First-principles data

tetragonal ZnGeAs2 (zinc germanium arsenide) in I-42d, on the lattice of ZnGeP2 by GGA-PBEsol (remark: without LO-TO splitting) => highest-frequency Γ mode without LO–TO splitting 317 cm⁻¹; vs experimental value: unstrained ZnGeAs2 (I-42d): highest zone-centre phonon = 276 cm⁻¹ (room-temperature micro-Raman)
tetragonal CuCaN in P4_2/mmc by GGA-PBEsol => compression modulus 104 GPa
triclinic BiInK2I4Br2 in P1 by HSE => calculated bandgap energy 2.0 eV
trigonal Ag2LaSrP2 in P-3m1 by PET-MAD-S 1.6 (machine-learned potential) => compression modulus 64 GPa
rhombohedral ordered Cd0.25Zn0.75S0.75Se0.25 in R3m, +3% shear strain between [0001] and [11-20] by PET-MAD-S 1.6 (machine-learned potential) => lowest optical phonon frequency at Γ (imaginary shown as negative) 39.52 cm⁻¹
wurtzite MgSe in P63mc, -2.4% biaxial strain in the (10-10) plane by WC => calculated bandgap energy 2.5 eV; vs experimental value: unstrained MgSe (zinc blende, F-43m): band gap = 4.05 eV (300 K)
monoclinic ordered LiAlTe0.5Se1.5 in C2 by HSE => max. Γ phonon freq. (computed cell) 377.7 cm⁻¹, energy relative to the composition-weighted average of LiAlSe2 and LiAlTe2 in their I-42d forms 10.21 meV per atom
tetragonal ZnFe2Ti3 in P4/mmm, at 5 GPa by rMS-RPBEl => calculated bandgap energy 0.0 eV
orthorhombic ordered Sn0.5Ge0.5O2 in Cmmm by vdW-DF3-opt2 => volume 11 A^3/atom
rhombohedral MnZnF6 in R-3, on the lattice of ZnIrF6 by r²SCAN => max. atomic spin moment m_s 2.588 μB
orthorhombic Ga2Pd3B in Pmm2 by r²SCAN => density 9.356 g cm⁻³, average distance from each atom to its closest neighbor 2.417 Å, unit-cell edge length a 2.874 Å, lattice parameter b 3.177 Å, cell length c 9.126 Å, mean radius of the first coordination shell around the palladium site 2.617 Å
monoclinic ordered Ta0.5Nb0.5Mo5 in C2/m by GGA-PBEsol => volume 16 A^3/atom
trigonal ordered CuS0.25Se0.25Te0.5 in P3m1, +3% biaxial strain in the (10-10) plane by HSE => density of states within about 0.2 eV of the Fermi energy 0.461 states/eV per atom, ΔE vs. the undeformed cell -3.195 meV per atom, mean biaxial stress (tension positive) -0.432 GPa
rhombohedral BiScO3 (bismuth scandate) in R3c by r²SCAN => calculated minimum direct energy gap 3.692 eV
orthorhombic Ni2PtFe in F222 by HSE => density of states within about 0.4 eV of the Fermi energy 0.287 states/eV per atom, spin polarization ratio near the Fermi energy -34.71 %, max. atomic spin moment m_s 3.574 μB
Ca3MgAsSe2Cl in Immm by PET-OMAD-S (machine-learned potential) => VRH shear modulus G 29.84 GPa, VRH-averaged elastic modulus E 74.12 GPa, max. Γ phonon freq. (computed cell) 235.9 cm⁻¹, energy relative to the composition-weighted average of Ca4AsSe2Cl and Mg4AsSe2Cl in their I4/mmm forms 28.55 meV per atom, ν_VRH 0.242, longitudinal wave speed c_L in a polycrystal 4.952 km/s
hexagonal Al4MgSr in P6/mmm, +1% uniaxial strain along [11-20] by r²SCAN (remark: doubtful: the k-mesh, or the interpolation on it, may be too coarse) => ΔE vs. the undeformed cell 0.344 meV per atom, axial stress under uniaxial loading (tensile positive) 0.369 GPa
monoclinic SnSi2O6 in C2 by r²SCAN+D3(BJ)-ATM => volume 14 A^3/atom
tetragonal GaZnMgAgS4 in I-4 by r²SCAN => static dielectric constant κ 8
orthorhombic ZnSiO3 (zinc metasilicate) in Ibam by GGA-PBEsol => static dielectric constant κ 6
rhombohedral Zn5Mg2STe6 in R3m by HSE => calculated minimum direct energy gap 1.672 eV
tetragonal Ga3LiAs2Te2 in P-4m2 by HSE => lowest optical phonon frequency at Γ (imaginary shown as negative) 44.63 cm⁻¹
Mg2Cd2HgSe5 in Imm2 by GGA-PBEsol (remark: doubtful) => direction-averaged optical dielectric constant 6.993, polarization-averaged long-wavelength refractive index 2.644
Cu2ZnSnSeTe3 in Cm by MACE-MPA-0 (machine-learned potential) => compression modulus 45 GPa
ScZn2SbS6 in R3 by GGA-PBEsol (remark: doubtful) => static dielectric constant κ 32
Ge2ZrTiO8 in Cmm2 by DSH => calculated minimum direct energy gap 4.632 eV
orthorhombic SnCdS3 in Pnma by r²SCAN => calculated bandgap energy 0.2 eV
hexagonal ZnLuNi in P-62m by HSE (remark: without LO-TO splitting) => highest-frequency Γ mode without LO–TO splitting 200 cm⁻¹
orthorhombic Ba2As2O7 (barium pyroarsenate) in Imma by r²SCAN => m_h* (harmonic average over directions) 1.477 m_0, max. Γ phonon freq. (computed cell) 810.9 cm⁻¹
trigonal PtSn3S6Se2 in P3m1, -1.2% uniaxial strain along [11-20] by PET-OMat-S+D3(BJ) (machine-learned potential) => ΔE vs. the undeformed cell 1.156 meV per atom, axial stress under uniaxial loading (tensile positive) -1.416 GPa
rhombohedral AgCaSeI in R-3m by rVV10 => lowest optical phonon frequency at Γ (imaginary shown as negative) 29.41 cm⁻¹
orthorhombic Al7Ir in Pmmm by GGA-PBEsol => volume 15 A^3/atom